DFT results

## SrBaO4 [Amm2], 1 + 1 superlattice
DFT (PBEsol) results
atomic volume: 19.1 Å³ per atom

## Fe2Rh2N [P4/mmm]
SevenNet-0 (machine-learned potential) results
incompressibility: 252 GPa

## ScSbSeTe2, isolated sheet
DFT (LDA) results
remark: doubtful
valence band maximum below the vacuum level: 5.89 eV

## RuBiO3 [R3c]
WC results
remark: doubtful: the average over energy may be far from the value at the Fermi level itself, and can even change the other way
average DOS within approximately ±0.4 eV of the Fermi level: 0.567 states/eV per atom

## W2SiGe [Pmm2]
MACE-MPA-0 (machine-learned potential) results
formation energy from the elements: 0.12 eV atom⁻¹

## 2H-CuInO2 [P63/mmc]
DFT (PBE) results
atomic volume: 14.3 Å³ per atom
lab value: CuInO2 (R-3m): volume 13.60 Å³/atom (diffraction)

## Hf3CN [R-3]
DFT (LDA) results
atomic volume: 13.7 Å³ per atom

## W2ZrHfN4 [P-6m2], 1 + 1 superlattice
revTPSS results
average DOS within approximately ±0.4 eV of the Fermi level: 0.187 states/eV per atom

## NbTaSc2O8 [Cmmm], 1 + 1 superlattice
DFT (r2SCAN) results
direction-averaged hole mass mh (harmonic mean): 2.058 mₑ

## SnZrHfSiO8 [Pmm2], 2 + 2 superlattice
DFT (r2SCAN) results
mean Zr–neighbor distance (4 nearest neighbors): 2.132 angstrom

## BiAsSe2Te, isolated sheet, two layers, parallel, Te over Bi
HSEsol results
remark: doubtful
E_vac − E_CBM: 5.40 eV

## SbBiSeTe2, isolated sheet, two layers, turned 180°, Te over Se
PBE+D3 results
remark: doubtful
E_vac − E_CBM: 4.57 eV

## PbBr2 [P42/mnm]
hybrid DFT (HSE06) results
calculated E_gap: 3.40 eV
lab value: PbBr2 (Pnma): band gap 4.1 eV (8 K, two-photon excitation spectroscopy)

## LiKTe [P4/nmm]
DFT (LDA) results
atomic volume: 27.6 Å³ per atom
lab value: volume 30.12 Å³/atom (diffraction)

## CeLaCl6 [P-6]
DFT (PBEsol) results
net magnetization: 0.12 μ_B/atom

## chalcopyrite AlGaN2
optB88-vdW results
calculated E_gap: 2.89 eV

## WTiO4 [P-42_1m], 2 + 2 superlattice
SevenNet-0 (machine-learned potential) results
remark: doubtful: it relaxed to a cell whose proportions differ from the given one's by over 8%
atomic volume: 11.6 Å³ per atom

## TlScSeS [P2_1/m], 2 + 2 superlattice
PET-OMat-S (machine-learned potential) results
formation energy from the elements: -1.32 eV atom⁻¹

## Th2P2SeS [P2_1/m], 2 + 2 superlattice
DFT (r2SCAN) results
density ρ: 7.797 g/cm^3
average nearest-neighbor distance ⟨dNN⟩: 2.859 angstrom
a: 8.132 angstrom
b-axis lattice constant: 4.035 angstrom
unit-cell parameter c: 8.270 angstrom
lattice angle β of the conventional cell: 90.49 °

## MgCdGe2As4 [P2221], 2 + 2 superlattice
DFT (r2SCAN) results
formation energy from the elements: -0.26 eV atom⁻¹

## gallium phosphate [C222_1]
DFT (r2SCAN) results
conduction-band effective mass: 0.51 mₑ

## NbZrCN [Pmm2], 2 + 2 superlattice
DFT (PBE) results
density ρ: 7.380 g/cm^3
average nearest-neighbor distance ⟨dNN⟩: 2.244 angstrom
a: 3.231 angstrom
b-axis lattice constant: 4.523 angstrom
unit-cell parameter c: 6.472 angstrom
mean N–neighbor distance (6 nearest neighbors): 2.304 angstrom

## Ni2PdPt3CoFe [Pmm2], 2 + 2 superlattice
DFT (PBE) results
density ρ: 14.15 g/cm^3
average nearest-neighbor distance ⟨dNN⟩: 2.612 angstrom
a: 3.756 angstrom
b-axis lattice constant: 3.834 angstrom
unit-cell parameter c: 15.05 angstrom
mean Fe–neighbor distance (12 nearest neighbors): 2.680 angstrom

## Mo2Co3Pt3 [P-4m2]
SevenNet-l3i5 (machine-learned potential) results
highest Γ-point phonon frequency of the simulation cell: 198.2 cm-1